DFT results

Sc3In2Al3N8 (space group C2/m) was studied in PET-OMat-S (machine-learned potential), where its incompressibility equals 192 GPa. ZrTaSi2 (space group Pmmm) was studied in PET-MAD-S 1.6 (machine-learned potential), where its incompressibility equals 128 GPa. Within PET-OMat-S (machine-learned potential), ordered AcZn0.5Hg0.5 (space group Fm-3m) is found to have an incompressibility of 41 GPa. Ni12Sn3Sb (space group Pmm2) was studied in MACE-MPA-0 (machine-learned potential), where its incompressibility equals 165 GPa. Within vdW-DF-C09, Ge3C (space group P3m1) is found to have an incompressibility of 85 GPa. In the lab, AgI (P63mc) shows a bulk modulus of 24 GPa (295 K). wurtzite silver(I) iodide was studied in GGA-PBEsol, where its incompressibility equals 34 GPa. In3NPAs (space group Cm) was studied in MACE-MPA-0 (machine-learned potential), where its incompressibility equals 70 GPa. CdHgW2O8 (space group P2) was studied in PET-OMAD-S (machine-learned potential), where its incompressibility equals 119 GPa. Within PBEsol+SOC, KMgBi (space group P4/nmm) is found to have an incompressibility of 20 GPa. In the lab, unstrained GaP (zincblende, F-43m) shows a bulk modulus of 87.4 GPa (EXAFS). gallium(III) phosphide (GaP) (at the lattice parameters of InP) was studied in PBE+D3(BJ), where its incompressibility equals 20 GPa. ZrTaGe2 (space group Pmmm) was studied in PET-OMAD-S (machine-learned potential), where its incompressibility equals 142 GPa. Cu5Hg (space group P3m1) was studied in PET-OMAD-S (machine-learned potential), where its incompressibility equals 132 GPa.